First-principles data

Compound	Space group	Case	Theory	Average volume per atom [Å3/atom]	observed
Hg6SeTe5	#65	-	PET-MAD-S 1.6 (machine-learned potential)	27.7	-
SnGeSi	#8	-	PET-OMAD-S (machine-learned potential)	25.3	-
intermetallic BaZrCo2Zn8	#187	FM state	GGA-PBE	16.8	-
chalcopyrite ZnSiAs2	I-42d	-	GGA-PBEsol	21.4	-
W2GeSi3	I41md	-	r²SCAN	13.8	-
MgSiO3 (magnesium metasilicate)	#8	-	MACE-MPA-0 (machine-learned potential)	10.9	MgSiO3 (Pbca): volume 10.41 Å³/atom (diffraction)
Ta4NbVC4 (tantalum niobium vanadium carbide)	#12	-	MS2	12.2	-
RbLiTa2O6 (rubidium lithium tantalum oxide)	#225	pressure: 7.5 GPa	AM05	12.2	-
Tl2LiFeF6 (thallium lithium iron fluoride)	#164	-	AM05	15.7	-
In2SeS	P63mc	at 4 GPa	PBE+D3(BJ)	25.2	-
WSeTe	P-6m2	-	MACE-MPA-0+D3(BJ) (machine-learned potential)	22.4	-
TaNb3C2N2	#25	+0.5% isotropic strain within the (001) plane	BLYP	11.8	-
ScTa	P-3m1	-	PBE+D3(BJ)-ATM+SOC	20.0	-
Au2In	P63/mmc	at 10 GPa	GGA-PBE	18.2	-
intermetallic CuPt7	#225	-	GGA-PBEsol	14.6	volume 14.77 Å³/atom (diffraction)
Ge2SiN4	Cc	-	GGA-PBE	11.0	-
InAlTe3	P63/mmc	-	PBE+D3(BJ)	31.1	-
SnBr4 (tin(IV) bromide)	#14	pressure: 6 GPa	rev-vdW-DF2	27.0	SnBr4 (P21/c) at ambient pressure: volume 38.96 Å³/atom (diffraction)
4H-silicon carbide	-	+4.5% isotropic strain within the (0001) plane	LDA	10.9	unstrained SiC (R3m): volume 10.33 Å³/atom (diffraction)
C11b niobium disilicide	-	-	PET-OMat-S (machine-learned potential)	14.9	NbSi2 (P6222): volume 14.60 Å³/atom (diffraction)
Pb2HfTiO6 (lead hafnium titanium oxide)	#99	-	PBE+U	13.9	-
intermetallic PdCuAuSn	#216	pressure: 5 GPa	GGA-PBEsol	15.5	-
γ-CuTi-type TiAg	-	-1.5% uniaxial strain parallel to [100]	TPSS	16.9	unstrained TiAg (P4/mmm): volume 17.17 Å³/atom (diffraction)
epsilon-cobalt monosilicide	-	-	GFN1-xTB (tight binding)	11.5	-